First-principles data

Q: What does DFT-r2SCAN give for GaCuCa in C2/m?
A: The reflectance (450 nm) is 56 %, the reflectance (550 nm) is 60 %, the reflectance (633 nm) is 63 % and the reflectance (650 nm) is 63 %.

Q: What does GW (G0W0 from r²SCAN) give for WZ InP?
A: The calculated least direct gap is 1.53 eV, the quasiparticle weight at valence top is 0.76, the quasiparticle weight at conduction bottom is 0.79, the calculated band gap with spin-orbit coupling is 1.50 eV and the calculated least direct gap with spin-orbit coupling is 1.50 eV.
Experimentally, InP (P63mc) has a band gap of 1.42 eV (nanostructure, 300 K, photoluminescence).

Q: What does DFT-r2SCAN give for InNi<sub>4</sub>Ca in F-43m?
A: The calculated band gap is 0.00 eV.

Q: What does r²SCAN+U+rVV10 give for Fe<sub>5</sub>Te<sub>6</sub>O<sub>18</sub>Cl<sub>2</sub> in P1?
A: The gap slope with pressure is 2.7 meV/GPa, the calculated gap slope with log volume is -0.15 eV, the calculated least direct gap slope with log volume is -0.09 eV, the log moment slope with log volume is 0.03 and the hydrostatic bulk modulus is 58.0 GPa.